{"compound": "Mg2Al5", "space_group": "I4/mmm", "method": "DFT (PBEsol)", "unit-cell edge length a [Å]": 2.927, "unit cell dimension c [Å]": 28.94, "ρ [g cm⁻³]": 2.459, "mean nearest-neighbour (NN) spacing [Å]": 2.873, "minimum first-shell distance around Mg [Å]": 2.927, "longest Mg bond length in the first coordination shell [Å]": 3.007}
{"compound": "marcasite-type RuSb2", "space_group": "Pnnm", "system": "-0.75% biaxial strain in the (100) plane", "method": "DFT (PBEsol)", "unit-cell edge length a [Å]": 5.989, "lattice constant b [Å]": 6.610, "unit cell dimension c [Å]": 3.152, "ρ [g cm⁻³]": 9.172, "mean nearest-neighbour (NN) spacing [Å]": 2.605, "minimum first-shell distance around Ru [Å]": 2.605, "experimental value": "RuSb2 (Pnnm): a = 5.951, b = 6.674, c = 3.179 Å (X-ray diffraction, on the paper's own axes); unstrained RuSb2 (loellingite, Pnnm): density 9.063 g/cm³ (298 K)"}
{"compound": "In3GaAl2Sb6", "space_group": "P-4m2", "system": "-1% biaxial strain in the (001) plane", "method": "DFT (PBEsol)", "unit-cell edge length a [Å]": 4.444, "unit cell dimension c [Å]": 19.09, "ρ [g cm⁻³]": 5.281, "mean nearest-neighbour (NN) spacing [Å]": 2.703, "minimum first-shell distance around Sb [Å]": 2.667, "longest Sb bond length in the first coordination shell [Å]": 2.797}
{"compound": "V2WN3", "space_group": "P-62c", "method": "r2SCAN meta-GGA", "unit-cell edge length a [Å]": 4.828, "unit cell dimension c [Å]": 5.419, "ρ [g cm⁻³]": 9.949, "mean nearest-neighbour (NN) spacing [Å]": 2.098}
{"compound": "ordered Sn0.5Ge0.5Sb2Te4", "space_group": "C2/m", "method": "DFT (PBE)", "unit-cell edge length a [Å]": 26.51, "lattice constant b [Å]": 4.309, "unit cell dimension c [Å]": 7.663, "ρ [g cm⁻³]": 6.481, "mean nearest-neighbour (NN) spacing [Å]": 2.990, "∠(a, c) of the conventional cell [degrees]": 95.84}
{"compound": "Ti2CrCN2", "space_group": "P-3m1", "system": "-1.5% biaxial strain in the (11-20) plane", "method": "DFT (PBEsol)", "unit-cell edge length a [Å]": 2.963, "unit cell dimension c [Å]": 7.027, "ρ [g cm⁻³]": 5.769, "mean nearest-neighbour (NN) spacing [Å]": 2.053, "minimum first-shell distance around N [Å]": 2.021, "longest N bond length in the first coordination shell [Å]": 2.107}
{"compound": "sodium iron double tungstate", "space_group": "P2/c", "method": "PBE+U", "unit-cell edge length a [Å]": 10.02, "lattice constant b [Å]": 5.819, "unit cell dimension c [Å]": 5.084, "∠(a, c) of the conventional cell [degrees]": 91.00, "experimental value": "a = 9.88, b = 5.72, c = 4.94 Å (on the paper's own axes)"}
{"compound": "ordered Sn0.125Ge0.75Si0.125", "space_group": "R3m", "system": "+1% biaxial strain in the (11-20) plane", "method": "DFT (PBEsol)", "unit-cell edge length a [Å]": 4.098, "unit cell dimension c [Å]": 40.27, "ρ [g cm⁻³]": 4.992, "mean nearest-neighbour (NN) spacing [Å]": 2.470, "minimum first-shell distance around Sn [Å]": 2.545, "longest Sn bond length in the first coordination shell [Å]": 2.664}
{"compound": "Zr2TiN3", "space_group": "C2/m", "method": "DFT (PBE)", "unit-cell edge length a [Å]": 16.46, "lattice constant b [Å]": 3.180, "unit cell dimension c [Å]": 5.510, "ρ [g cm⁻³]": 6.655, "mean nearest-neighbour (NN) spacing [Å]": 2.229}
{"compound": "Gd2NBr3", "space_group": "P-1", "method": "PBE+U", "unit-cell edge length a [Å]": 8.302, "lattice constant b [Å]": 8.685, "unit cell dimension c [Å]": 10.90, "experimental value": "a = 8.266, b = 8.288, c = 10.255 Å (crystal structure determination, on the paper's own axes)"}
{"compound": "Ni3Sn2", "space_group": "Pnma", "system": "+2% biaxial strain in the (001) plane", "method": "DFT (PBEsol)", "unit-cell edge length a [Å]": 7.201, "lattice constant b [Å]": 5.250, "unit cell dimension c [Å]": 7.932, "ρ [g cm⁻³]": 9.159, "mean nearest-neighbour (NN) spacing [Å]": 2.523, "minimum first-shell distance around Ni [Å]": 2.480, "experimental value": "Ni3Sn2 (Pnma): a = 7.121, b = 5.193, c = 8.145 Å (powder XRD, on the paper's own axes)"}
{"compound": "LuTeVO6", "space_group": "P-31c", "method": "PBE+U", "unit-cell edge length a [Å]": 5.285, "unit cell dimension c [Å]": 9.365}
{"compound": "Mo4SeTe7", "space_group": "Pm", "method": "PBE+D3(BJ)", "unit-cell edge length a [Å]": 6.314, "lattice constant b [Å]": 3.425, "unit cell dimension c [Å]": 13.17, "ρ [g cm⁻³]": 7.952, "mean nearest-neighbour (NN) spacing [Å]": 2.677, "∠(a, c) of the conventional cell [degrees]": 96.13}
{"compound": "Hf3CN2", "space_group": "C2/m", "system": "-1% biaxial strain in the (001) plane", "method": "r2SCAN meta-GGA", "unit-cell edge length a [Å]": 16.55, "lattice constant b [Å]": 3.187, "unit cell dimension c [Å]": 5.602, "ρ [g cm⁻³]": 13.71, "mean nearest-neighbour (NN) spacing [Å]": 2.243, "minimum first-shell distance around Hf [Å]": 2.229}
{"compound": "VNbSiN", "space_group": "R3m", "system": "at 6 GPa", "method": "r2SCAN meta-GGA", "unit-cell edge length a [Å]": 2.941, "unit cell dimension c [Å]": 19.49, "ρ [g cm⁻³]": 6.346, "mean nearest-neighbour (NN) spacing [Å]": 2.179, "minimum first-shell distance around V [Å]": 1.962, "longest V bond length in the first coordination shell [Å]": 1.962}
{"compound": "LiFeP", "space_group": "P4/nmm", "system": "-3% uniaxial strain along [001]", "method": "r2SCAN meta-GGA", "unit-cell edge length a [Å]": 3.693, "unit cell dimension c [Å]": 5.667, "ρ [g cm⁻³]": 4.029, "mean nearest-neighbour (NN) spacing [Å]": 2.303, "minimum first-shell distance around Li [Å]": 2.542, "longest Li bond length in the first coordination shell [Å]": 2.729, "experimental value": "unstrained LiFeP (tetragonal Cu2Sb type, P4/nmm): a = 3.694, c = 6.045 Å (powder X-ray diffraction)"}
{"compound": "ordered Ta1.5Nb0.5O5", "space_group": "Cm", "method": "DFT (PBEsol)", "unit-cell edge length a [Å]": 7.685, "lattice constant b [Å]": 7.724, "unit cell dimension c [Å]": 6.790, "ρ [g cm⁻³]": 6.839, "mean nearest-neighbour (NN) spacing [Å]": 1.931, "∠(a, c) of the conventional cell [degrees]": 106.5}
{"compound": "ordered Ge0.5Sn2.5N4", "space_group": "Pm", "method": "DFT (PBE)", "unit-cell edge length a [Å]": 8.701, "lattice constant b [Å]": 3.409, "unit cell dimension c [Å]": 8.801, "ρ [g cm⁻³]": 5.686, "mean nearest-neighbour (NN) spacing [Å]": 1.998, "∠(a, c) of the conventional cell [degrees]": 119.5}
{"compound": "PVO4", "space_group": "Cmmm", "system": "+1.2% biaxial strain in the (001) plane", "method": "DFT (PBEsol)", "unit-cell edge length a [Å]": 6.238, "lattice constant b [Å]": 6.339, "unit cell dimension c [Å]": 2.641, "ρ [g cm⁻³]": 4.640, "mean nearest-neighbour (NN) spacing [Å]": 1.747, "minimum first-shell distance around O [Å]": 1.678}
{"compound": "GeSi6C7", "space_group": "R3m", "method": "rev-vdW-DF2", "unit-cell edge length a [Å]": 2.843, "unit cell dimension c [Å]": 66.96, "ρ [g cm⁻³]": 3.456, "mean nearest-neighbour (NN) spacing [Å]": 1.788, "minimum first-shell distance around Si [Å]": 1.793, "longest Si bond length in the first coordination shell [Å]": 2.387}
{"compound": "LaScAl2O6", "space_group": "P4/mmm", "method": "DFT (PBE)", "unit-cell edge length a [Å]": 3.727, "unit cell dimension c [Å]": 7.445, "ρ [g cm⁻³]": 5.361, "mean nearest-neighbour (NN) spacing [Å]": 1.998}
{"compound": "InAlN2", "space_group": "P3m1", "system": "+1.5% uniaxial strain along [0001]", "method": "DFT (PBEsol)", "unit-cell edge length a [Å]": 3.295, "unit cell dimension c [Å]": 5.530, "ρ [g cm⁻³]": 5.422, "mean nearest-neighbour (NN) spacing [Å]": 1.960, "minimum first-shell distance around In [Å]": 2.102, "longest In bond length in the first coordination shell [Å]": 2.193}
{"compound": "ordered Mg0.25Zn0.75O", "space_group": "P3m1", "system": "-1% uniaxial strain along [0001]", "method": "DFT (PBE)", "unit-cell edge length a [Å]": 3.303, "unit cell dimension c [Å]": 10.41, "ρ [g cm⁻³]": 4.800, "mean nearest-neighbour (NN) spacing [Å]": 1.997, "minimum first-shell distance around O [Å]": 1.985, "longest O bond length in the first coordination shell [Å]": 2.015}
{"compound": "β-tridymite silicon(IV) oxide", "space_group": "P6_3/mmc", "system": "at 6 GPa", "method": "r2SCAN meta-GGA", "unit-cell edge length a [Å]": 5.174, "unit cell dimension c [Å]": 8.440, "ρ [g cm⁻³]": 2.039, "mean nearest-neighbour (NN) spacing [Å]": 1.584, "minimum first-shell distance around O [Å]": 1.584, "longest O bond length in the first coordination shell [Å]": 1.584, "experimental value": "SiO2 (high tridymite, P63/mmc) at ambient pressure: density 2.2 g/cm³ (given as specific gravity); SiO2 (α-tridymite (hexagonal), P63/mmc) at ambient pressure: a = 5, c = 8.26 Å (high-temperature hexagonal form)"}